DFT results

| Crystal | Space group | Method | Bulk modulus [GPa] | experiment |
|---|---|---|---|---|
| Nb2CrS6 | C2/m | r2SCAN+rVV10 | 40 | - |
| Sn4PtCo2 | R-3m | r²SCAN | 104 | - |
| Sc4GePTe2 | P2/m | r²SCAN | 78 | - |
| Fe6ZrP4 | P-6m2 | r²SCAN | 152 | - |
| Ru5NbSc4 | P4/mmm | r²SCAN | 169 | - |
| VCuRb2S4 | Fddd | r2SCAN+rVV10 | 25 | - |
| VNbO4 | P2_1/c | r2SCAN+U | 194 | - |
| WLa2C2 | P4_2/mnm | r²SCAN | 122 | - |
| VNiO3 | P-1 | r2SCAN+U | 198 | - |
| Ga2BaSe4 | I422 | r2SCAN+rVV10 | 33 | - |
| V4Cs2O9 | I-42d | r2SCAN+U | 43 | - |
| C4H10Cl4O2W | Cc | r2SCAN+rVV10 | 12 | - |
| Sn5RhLa | P4/mmm | r²SCAN | 73 | - |
| Ta2NiO6 | P321 | r2SCAN+U | 226 | - |
| TeSeF | P-1 | r2SCAN+rVV10 | 26 | - |
| Y3La | R-3m | r²SCAN | 35 | - |
| SnPt3Sr2 | R-3m | r²SCAN | 105 | - |
| Zr6Si2P | P-62m | r²SCAN | 137 | - |
| Ni3Ag2F8 | C2/m | r2SCAN+U | 67 | - |
| Sn3Ni2Sr3 | C2/m | r²SCAN | 41 | - |
| WErO4Br | P-1 | r²SCAN | 61 | - |
| Sn4Au4Zr2Hf | I-42m | r²SCAN | 104 | - |
| Au3Ag4Pd | C2/m | r²SCAN | 130 | - |
| HfGe | Pnma | r²SCAN | 137 | - |
| Ir4La8Ba | C2/m | r²SCAN | 32 | - |
| C16H15CdClN2O2S | P-1 | r2SCAN+rVV10 | 14 | - |
| 2H-AuAlO2 | P63/mmc | r²SCAN | 195 | - |
| Ga4Na | I4/mmm | r²SCAN | 52 | - |
| Y2BiSe | R-3m | r2SCAN+rVV10 | 71 | - |
| Al4Ga3AuSr2 | P-4m2 | r²SCAN | 65 | - |
| MgBa2Si2O7 | C2/c | r²SCAN | 82 | bulk modulus 85 GPa (high-pressure synchrotron X-ray diffraction) |
| SnZr3 | Pm-3m | r²SCAN | 105 | - |